formula  space group  system  experimental value  theory  remark  result
Fe7Cu  Fm-3m, no. 225  -  -  EAM (force field)  -  G_VRH 29.63 GPa; isotropic Young's modulus in the Voigt–Reuss–Hill (VRH) scheme 81.51 GPa; elastic stiffness constant C11 115.0 GPa; elastic stiffness constant C12 106.4 GPa; elastic stiffness constant C44 79.14 GPa; isotropic Poisson ratio (VRH) 0.376
Ga4SbBi3  R3m, no. 160  -  -  DFT-HSE06  -  calculated band gap 0.00 eV
Fe2Co7  P-31m, no. 162  -  -  OFR2  doubtful: it includes the strain energy of another functional's geometry  ΔH_f 0.02 eV/atom
V4CoNi3Si4  Pmm2  -  -  HISS  -  N(E) within ~0.4 eV of E_F 0.251 states/eV per atom
TiFe2Si3  Cmmm, no. 65  -  -  PET-OMat-S (machine-learned potential)  -  lowest ω_opt(Γ) (< 0 if imaginary) 121.4 cm⁻¹
Cd5ZnS3Se3  P3m1, no. 156  -  -  Stillinger-Weber (force field)  -  volume 25.3 Å³/atom
Mg2Sc2Co  I4/mmm, no. 139  at a pressure of 2 GPa  -  DFT-PBEsol  -  lattice parameter along the a axis 3.105 Å; unit-cell edge length c 19.55 Å; theoretical density 3.479 g/cm³; ⟨d_NN⟩ 2.820 Å; min. Sc–1NN distance 2.656 Å; longest Sc bond length in the first coordination shell 3.197 Å
Ge5Si8C  R3m, no. 160  under biaxial strain of -1% in the (0001) plane  -  GFN1-xTB (tight binding)  -  N(E) within ~0.4 eV of E_F 0.092 states/eV per atom; E(ε) − E(0) 2.630 meV/atom; mean in-plane normal stress in the tension-positive convention -1.966 GPa
YbCu2  Fd-3m, no. 227  -  -  DFT-r2SCAN  -  theoretical density 10.46 g/cm³; ⟨d_NN⟩ 2.711 Å; lattice parameter along the a axis 7.250 Å; Cu-site bond length averaged over the 6 nearest neighbours 2.563 Å
EuCu2Si2  I4/mmm, no. 139  at a pressure of 16 GPa  -  DFT-PBEsol  -  R at 589 nm 44.11 %; 589 nm refractive index 2.728; extinction coefficient k at 589 nm 2.372; 193 nm refractive index 1.779; extinction coefficient k at 193 nm 2.164
Ca3MgIn16  Pm, no. 6  -  -  DFT-r2SCAN  doubtful: it includes the strain energy of another functional's geometry  ΔH_f -0.20 eV/atom
W3Si2  P4/mbm, no. 127  biaxially strained by +2% in the (001) plane, cell otherwise fixed  -  DFT-HSE06  -  calculated band gap 0.00 eV
MnFe3PtPd  Pmm2, no. 25  -  -  DFT (LDA)  doubtful  ΔH_f -0.01 eV/atom
Cs2NaSbO4  I-4, no. 82  at a pressure of 1 GPa  -  HSE06+BSE  -  binding energy E_bind of the lowest momentum-direct exciton 1.382 eV; lowest bright exciton energy 3.822 eV; refractive index at λ = 589 nm from the Bethe–Salpeter equation 1.850
MoCo4Al5  P4/mmm  -2.4% biaxial strain in the (001) plane  -  optPBE-vdW  -  N(E) within ~0.2 eV of E_F 0.521 states/eV per atom; mean in-plane normal stress in the tension-positive convention -3.167 GPa
C9H3Cl2NO2S  C2/c, no. 15  at a pressure of 4.5 GPa  -  HSE06+D3  -  longest C bond length in the first coordination shell 1.411 Å; (V − V_0)/V_0 -19.24 %
Ca2MgMoO6  C2/m, no. 12  -  -  DFT-r2SCAN  -  median energy of optical transitions 7.564 eV
RuCo4Cu4  I4/mmm  -  -  DFT-PBEsol  -  lowest ω_opt(Γ) (< 0 if imaginary) 146.3 cm⁻¹
KNaTl2Cl8  I-4, no. 82  under uniaxial strain of -3% in the [100] direction, other dimensions fixed  -  DFT-PBEsol  -  calculated band gap 2.06 eV
Nb2W5  R-3m, no. 166  biaxially strained by +2% in the (11-20) plane, cell otherwise fixed  -  MACE-MPA-0 (machine-learned potential)  -  E(ε) − E(0) 27.32 meV/atom; mean in-plane normal stress in the tension-positive convention 12.32 GPa
pyrochlore Lu2V2O7  Fd-3m, no. 227  at a pressure of 6 GPa  Lu2V2O7 (Fd-3m) at ambient pressure: ordered moment = 0.97 μB (powder, for V, 5 K, SQUID saturation moment per V)  DFT-r2SCAN  -  degree of spin polarisation around E_F 99.97 %; largest atomic spin magnetic moment 1.005 μB
Pb2GeBr6  R-3m, no. 166  -  -  rVV10  -  volume 33.5 Å³/atom
U2PN2  I4/mmm, no. 139  -  -  PBEsol+SOC  doubtful  net spin moment 0.27 μB per atom
Sr4Sb2S  I4/mmm  -  -  DFT (LDA)  -  volume 34.4 Å³/atom
Mo2IrCo5  Amm2  -  -  MS-PBEl  -  volume 11.9 Å³/atom
ZrCuAl  P-62m, no. 189  -  -  OFR2  -  N(E) within ~0.2 eV of E_F 0.407 states/eV per atom
B2NP  Pmma  -  -  PET-MAD-S 1.6+D3(BJ) (machine-learned potential)  without LO-TO splitting  highest phonon wavenumber at q = 0 (without LO–TO splitting) 1258 cm⁻¹
Ir3Au  R-3m, no. 166  -  -  OFR2  -  ΔH_f 0.16 eV/atom
InAl3As3Bi  Amm2, no. 38  -  -  SevenNet-l3i5 (machine-learned potential)  -  lowest ω_opt(Γ) (< 0 if imaginary) 39.34 cm⁻¹
Ca4TiN4  P-1, no. 2  -1% uniaxial deformation along [001]  unstrained Ca4TiN4 (P-1): volume = 15.77 Å³/atom (diffraction)  DFT-PBEsol  -  volume 15.3 Å³/atom
NiRhCu3  Imm2, no. 44  -  -  SevenNet-l3i5 (machine-learned potential)  -  lowest ω_opt(Γ) (< 0 if imaginary) 74.52 cm⁻¹
1T-TaTe2  P-3m1, no. 164  -  TaTe2 (C2/m): band gap = 0 eV (metallic, no gap)  DFT-PBEsol  -  calculated band gap 0.00 eV